Computed values

cubic SrSnO3 [Pm-3m]
functional: DFT-PBE
shear modulus (Hill average): 87.72 GPa
Young's modulus (Hill average): 218.2 GPa
elastic constant C11: 275.4 GPa
elastic constant C12: 75.20 GPa
elastic constant C44: 80.34 GPa

PbHgTe2 [P3m1, No. 156]
functional: r2SCAN+D3(BJ)
remark: doubtful
density: 7.183 g/cm³

GaAl [R-3m, No. 166], (10-10) plane strained biaxially by -1.5%
functional: DFT-PBEsol
density of states within about 0.2 eV of the Fermi level: 0.392 states/eV per atom
mean in-plane stress, positive in tension: -1.160 GPa

Sr4As3 [I-43d]
functional: DFT-PBE
volume: 30.8 Å³ per atom
lab value: Sr4As3 (Pbam): volume 30.46 Å³/atom (diffraction)